crystal & symmetry & case & expt. & method & remark & result \\
\hline
Mn-Pt compound Mn$_{3}$Pt & R$\bar{3}$m & - & - & PBEsol & - & density 12.89 g/cc; average nearest-neighbor distance 2.540 Å; Pt–neighbour distance averaged over the 12 closest atoms 2.540 Å \\
Nb-Ru compound Nb$_{3}$Ru & P4/mmm & - & - & HISS & - & calculated band gap 0.00 eV \\
Sc$_{2}$GaP (scandium gallium phosphide) & Cmcm & +1% (001) biaxial strain & - & MACE-MPA-0 (machine-learned potential) & - & softest optical mode frequency at q = 0 (negative if unstable) 79.64 cm^-1 \\
ordered AgGaSe$_{0.5}$S$_{0.5}$Te & P1 & - & - & mBJ & - & calculated band gap 1.46 eV \\
NaTaO3 & R3c & - & NaTaO3 (Pnma): volume 11.74 Å³/atom (diffraction) & r²SCAN & - & V/N 11.8 Å³ per atom \\
Hf-Zn-In compound Hf$_{2}$ZnIn & P4/mmm & - & - & PET-MAD-S 1.6 (machine-learned potential) & without LO-TO splitting & highest phonon wavenumber at q = 0 (without LO–TO splitting) 186 cm^-1 \\
In$_{2}$GaN$_{3}$ (indium gallium nitride) & P$\bar{3}$m1 & under 20 GPa pressure & - & PBEsol & - & softest optical mode frequency at q = 0 (negative if unstable) 128.0 cm^-1; directionally averaged lattice thermal conductivity κ$_{L}$ at room temperature 14.96 W/m-K; lattice thermal conductivity perpendicular to the c axis at room temperature 13.90 W/m-K; c-axis component of the lattice thermal conductivity tensor at room temperature 17.07 W/m-K; average κ$_{L}$ at room temperature (isotopically pure) 15.02 W/m-K \\
AgInTe2 & I-42m & +1% biaxial strain in the (110) plane & unstrained AgInTe2 (I-42d): static permittivity 8.1 (300 K, E perpendicular to [111]) & PBEsol & doubtful & static dielectric constant 13.4 \\
ordered HfAuIn$_{0.25}$Ga$_{0.75}$ & P$\bar{4}$3m & under 4 GPa pressure & - & DD-r2SCANH & - & calculated band gap 0.86 eV \\
Sc-Pt-Mg compound Sc$_{3}$Pt$_{2}$Mg & P4/mmm & - & - & MACE-MPA-0 (machine-learned potential) & - & bulk modulus B 70 GPa \\
W-Al-Rh compound W$_{2}$AlRh & Pmm2 & - & - & HSE06 & - & enthalpy of formation -0.10 eV/atom \\
Au-Sn compound AuSn & Cmcm & - & AuSn (NiAs type, P63/mmc): density 11.6 g/cm³ & r²SCAN & - & density 11.84 g/cc; unit-cell edge length a 4.072 Å; unit-cell edge length b 10.99 Å; lattice parameter c 3.959 Å \\